First-principles data

Calculations on Hf4Au2AlIn in P4/nmm (2 + 2 superlattice) with PET-OMat-S (machine-learned potential) yield a shear modulus (Hill average) of 34.78 GPa, a Young's modulus (Hill average) of 94.79 GPa, a Poisson's ratio (Hill average) of 0.363, a longitudinal speed of sound in a polycrystal of 3.493 km/s, a transverse speed of sound in a polycrystal of 1.622 km/s and an elastic Debye temperature of 201.6 K. Calculations on orthorhombic Pb<sub>2</sub>HfZrO<sub>6</sub> in Amm2 (superlattice with a 2 + 2 repeat) with LAK (remark: doubtful: it includes the strain energy of another functional's geometry) yield a formation energy of -2.87 eV per atom. Calculations on hexagonal ordered Zr<sub>0.5</sub>Ti<sub>0.5</sub>Te in P-6m2 (superlattice with a 3 + 3 repeat) with r2SCAN yield a density of 7.178 g/cm³, a mean distance to the nearest neighbour of 2.854 Å, a lattice constant a of 3.743 Å, a lattice constant c of 22.56 Å, a mean distance from Zr to its 6 nearest neighbours of 2.920 Å and a mean distance from Ti to its 6 nearest neighbours of 2.810 Å. With PBEsol, we obtain for Ir4GaSn2Pb in P-6m2 (1 + 1 superlattice) a volume of 18.9 Å³ per atom. With r²SCAN+rVV10, we obtain for tetragonal Fe<sub>4</sub>Pt<sub>6</sub>CoNi in P4/mmm (superlattice with a 1 + 1 repeat) a net magnetic moment of 1.49 μB per atom. With r2SCAN, we obtain for rhombohedral Cr<sub>3</sub>Mo<sub>3</sub>Ge<sub>2</sub> in R32 (superlattice with a 1 + 1 repeat) a volume of 13.5 Å³ per atom. With B3LYP, we obtain for In2NbVO8 in C2/m (2 + 2 superlattice) a calculated band gap of 4.86 eV. Calculations on NbNiPt in Pmmm (1 + 1 superlattice) with rMS-RPBEl (remark: doubtful: it includes the strain energy of another functional's geometry) yield a formation energy of -0.52 eV per atom. With WC, we obtain for tetragonal La<sub>2</sub>Pt<sub>2</sub>CuAuZn<sub>4</sub> in P-4m2 (superlattice with a 1 + 1 repeat) a calculated band gap of 0.00 eV. Calculations on orthorhombic TaFe<sub>2</sub>Ni<sub>2</sub>Zn in Imm2 (superlattice with a 1 + 1 repeat) with r2SCAN yield a net magnetic moment of 0.89 μB per atom. With PBEsol, we obtain for trigonal AgInSeS in P3m1 (superlattice with a 3 + 3 repeat) a shear modulus (Hill average) of 17.63 GPa, a Young's modulus (Hill average) of 49.19 GPa, a Poisson's ratio (Hill average) of 0.395, a longitudinal speed of sound in a polycrystal of 3.866 km/s, a transverse speed of sound in a polycrystal of 1.611 km/s and an elastic Debye temperature of 198.6 K. Measurements on Ag0.5Au0.5 (alloy, Fm-3m) find a formation enthalpy of -0.95 kcal/mol (solid solution). With r2SCAN, we obtain for rhombohedral AuAg in R-3m a formation energy of -0.06 eV per atom. With HISS, we obtain for tetragonal MnCu<sub>4</sub>ZnInGa in P4/mmm (superlattice with a 1 + 1 repeat) a net magnetic moment of 0.54 μB per atom. With mBEEF, we obtain for rhombohedral VCoIrSi<sub>3</sub> in R3m (superlattice with a 2 + 2 repeat) (remark: doubtful: it includes the strain energy of another functional's geometry) a formation energy of -0.46 eV per atom. Calculations on orthorhombic W<sub>2</sub>IrPt in Pmm2 (superlattice with a 1 + 1 repeat) with r2SCAN yield a volume of 15.1 Å³ per atom. Experimentally, FePt3 (Pm-3m) has an ordered moment of 3.3 μB (Cu3Au type, for Fe, atomically ordered, neutron diffraction). Calculations on L12 FePt<sub>3</sub> in Pm-3m with r2SCAN (remark: not the ground state) yield a density of states within about 0.4 eV of the Fermi level of 0.784 states/eV per atom, a spin polarisation near the Fermi level of -32.06 %, a largest spin moment on one atom of 3.574 μB and an orbital moment of the most magnetic element of 0.083 μB. Calculations on tetragonal Li<sub>2</sub>Au<sub>2</sub>Ni in P4/mmm (superlattice with a 1 + 1 repeat) with PBEsol yield a formation energy of -0.24 eV per atom. Calculations on tetragonal Nb<sub>2</sub>CoIrSi<sub>2</sub> in P-4m2 (superlattice with a 2 + 2 repeat) with HSE06 yield a bulk modulus of 222 GPa. With r²SCAN+D3(BJ), we obtain for monoclinic LiTlBr<sub>2</sub>Cl<sub>2</sub> in Cm (superlattice with a 1 + 1 repeat) a shear modulus (Hill average) of 9.54 GPa, a Young's modulus (Hill average) of 24.38 GPa, a highest zone-centre vibration of the computed cell of 285.1 cm⁻¹ and a Poisson's ratio (Hill average) of 0.278. With MACE-MPA-0 (machine-learned potential), we obtain for tetragonal WPtCu in P4/nmm a bulk modulus of 198 GPa. With r2SCAN, we obtain for rhombohedral Hf<sub>2</sub>Zr<sub>3</sub>Rh in R-3m a formation energy of -0.22 eV per atom. With PBEsol, we obtain for orthorhombic NbW<sub>3</sub> in Immm an elastic Debye temperature of 367.3 K. With r2SCAN, we obtain for orthorhombic Hf<sub>4</sub>In in Immm a formation energy of -0.10 eV per atom. With PBEsol, we obtain for orthorhombic Sc<sub>3</sub>PS<sub>2</sub> in Immm a volume of 17.5 Å³ per atom. With MACE-MPA-0 (machine-learned potential), we obtain for Pb3SnSe2Te2 in Cm a shear modulus (Hill average) of 16.74 GPa, a Young's modulus (Hill average) of 43.40 GPa, a Poisson's ratio (Hill average) of 0.297, a longitudinal speed of sound in a polycrystal of 2.793 km/s, a transverse speed of sound in a polycrystal of 1.502 km/s and an elastic Debye temperature of 156.8 K. Calculations on orthorhombic Cd<sub>4</sub>MgHgSe<sub>4</sub>Te<sub>2</sub> in Pmn2<sub>1</sub> (superlattice with a 2 + 2 repeat) with PBEsol yield a formation energy of -0.53 eV per atom. Calculations on orthorhombic VWB<sub>4</sub> in Pmmm (superlattice with a 1 + 1 repeat) with PET-MAD-S 1.6 (machine-learned potential) yield a volume of 8.2 Å³ per atom. With PBEsol, we obtain for orthorhombic TiCu<sub>5</sub> in Cmmm a density of states within about 0.4 eV of the Fermi level of 0.736 states/eV per atom, a shear modulus (Hill average) of 51.92 GPa, a Young's modulus (Hill average) of 140.5 GPa, a highest zone-centre vibration of the computed cell of 264.3 cm⁻¹, a Poisson's ratio (Hill average) of 0.353 and a longitudinal speed of sound in a polycrystal of 5.238 km/s. With revTPSS, we obtain for Zr3In in Pm-3n (remark: doubtful: it includes the strain energy of another functional's geometry) a formation energy of -0.27 eV per atom. With vdW-DF-cx, we obtain for tetragonal SrMg<sub>2</sub>Sn<sub>2</sub> in I4/mmm a density of states within about 0.4 eV of the Fermi level of 0.354 states/eV per atom. Measurements on W (Im-3m) find a Poisson's ratio of 0.28 (bulk), a longitudinal speed of sound of 5410 m/s, a transverse speed of sound of 2.89 km/s (ultrasonic) and a Debye temperature of 400 K (bcc). Calculations on W in Im-3m with PBEsol yield a Poisson's ratio (Hill average) of 0.291, a longitudinal speed of sound in a polycrystal of 5.236 km/s, a transverse speed of sound in a polycrystal of 2.844 km/s and an elastic Debye temperature of 377.3 K. When IrSi (Pnma) is measured, the formation enthalpy is -128.8 kJ/mol (powder, high-temperature direct synthesis calorimetry). With PBEsol, we obtain for MnP-type IrSi in Pnma a formation energy of -0.73 eV per atom.